At the PET-MAD-S 1.6 (machine-learned potential) level, PdAuAl2 (space group C2/m) shows an E_form of -0.6 eV atom⁻¹.
According to LDA, Hf₅Mn₄Fe (space group P4/mmm, no. 123) (remark: doubtful) has an E_form of -0.2 eV atom⁻¹.
At the MACE-MPA-0 (machine-learned potential) level, URu₄B (space group P6/mmm, no. 191) shows an E_form of -0.1 eV atom⁻¹.
At the MACE-MPA-0 (machine-learned potential) level, CaNb₂S₆ (space group C2/m, no. 12) shows an E_form of -1.0 eV atom⁻¹.
According to PET-OMAD-S (machine-learned potential), Pt5Al3 (space group Pbam) has an E_form of -0.9 eV atom⁻¹. Experimentally, it has a formation enthalpy of -704 kJ/mol (quoted from the de Boer and Pretorius compilations).
According to SevenNet-0 (machine-learned potential), CaNiSb₂ (space group P4/nmm, no. 129) has an E_form of -0.6 eV atom⁻¹.
At the PET-MAD-S 1.6 (machine-learned potential) level, silicon(IV) sulfide (SiS₂) (space group P6₃/mmc, no. 194) (remark: doubtful: it includes the strain energy of another functional's geometry) shows an E_form of -0.2 eV atom⁻¹. Experiment gives SiS2 (Ibam) a formation enthalpy of -250.6 kJ/mol (298 K).
According to vdW-DF3-opt1, HfZrZn₄ (space group Immm, no. 71) (remark: doubtful: it includes the strain energy of another functional's geometry) has an E_form of -0.3 eV atom⁻¹.
According to PBEsol, TaCrW₂C₃ (space group R3m, no. 160) has an E_form of -0.1 eV atom⁻¹.
According to SevenNet-l3i5 (machine-learned potential), SrBa₂PbTe₄ (space group P2/m, no. 10) has an E_form of -1.5 eV atom⁻¹.
According to r2SCAN, Sc3Ni2Ag (space group P4/mmm) has an E_form of -0.4 eV atom⁻¹.
At the HSE06 level, dicesium cerium hexachloride (Cs₂CeCl₆) (space group Fm3̄m, no. 225) shows an E_form of -2.2 eV atom⁻¹. In experiments on Cs2CeCl6 (phase not stated), the formation enthalpy is -1974.1 kJ/mol (298 K).
At the vdW-DF3-opt1 level, RuBi2 (space group Fm-3m) shows an E_form of 0.2 eV atom⁻¹.
At the MACE-MPA-0 (machine-learned potential) level, Cd₂SnGeSb₄ (space group Ama2, no. 40) shows an E_form of 0.0 eV atom⁻¹.
According to LDA, Co₂TiSi₂ (space group I4/mmm, no. 139) has an E_form of -0.7 eV atom⁻¹.
At the r2SCAN level, monoclinic dicopper tin trisulfide (remark: doubtful: it includes the strain energy of another functional's geometry) shows an E_form of -0.4 eV atom⁻¹. Experimentally, it has a formation enthalpy of -264 kJ/mol (from its formation enthalpy from sulphides).
According to r2SCAN, La₂FeO₄ (space group I4/mmm, no. 139) has an E_form of -3.0 eV atom⁻¹.
At the SevenNet-l3i5 (machine-learned potential) level, Y₂PtAuGa₄Al₈ (space group I4/mmm, no. 139) shows an E_form of -0.5 eV atom⁻¹.
At the PET-OMat-S (machine-learned potential) level, PbSnTe₂ (space group P1̄, no. 2) (ordered, space group P1̄) (remark: doubtful: it includes the strain energy of another functional's geometry) shows an E_form of -0.3 eV atom⁻¹.
According to r2SCAN, CrPd₃As₂ (space group Ibam, no. 72) has an E_form of -0.3 eV atom⁻¹.
At the MACE-MPA-0 (machine-learned potential) level, Mg2LaNbO6 (space group C2/m) shows an E_form of -2.9 eV atom⁻¹.
At the LDA level, GeIn₄STe₆ (space group P3̄m1, no. 164) (remark: doubtful: it includes the strain energy of another functional's geometry) shows an E_form of -0.2 eV atom⁻¹.
At the HSE06 level, Ca₃PbSe₄ (space group I4/mmm, no. 139) shows an E_form of -1.8 eV atom⁻¹.
According to r2SCAN+D3(BJ), La₆MoO₁₂ (space group R3̄, no. 148) has an E_form of -3.5 eV atom⁻¹.
According to r2SCAN+D3(BJ), Zn₂SSe (space group R3m, no. 160) (remark: doubtful: it includes the strain energy of another functional's geometry) has an E_form of -0.9 eV atom⁻¹.
According to r2SCAN, Ag₇Mg (space group Fmmm, no. 69) has an E_form of -0.1 eV atom⁻¹.
At the optPBE-vdW level, PtCu₃Al (space group Imm2, no. 44) shows an E_form of -0.3 eV atom⁻¹.
According to AM05, La3Ni2O6 (space group I4/mmm) (remark: doubtful: it includes the strain energy of another functional's geometry) has an E_form of -2.5 eV atom⁻¹.
At the rVV10 level, C7H6IN3O4S2 (space group P1) shows an E_form of -0.3 eV atom⁻¹.
At the r2SCAN level, Sr₂Mg₂ZnAu₃Al₄ (space group Cm, no. 8) shows an E_form of -0.5 eV atom⁻¹.
At the HSE06 level, Pd3Sb2 (space group Ibam) shows an E_form of -0.6 eV atom⁻¹.
At the r2SCAN level, Cu3Bi (space group R-3m) shows an E_form of 0.2 eV atom⁻¹.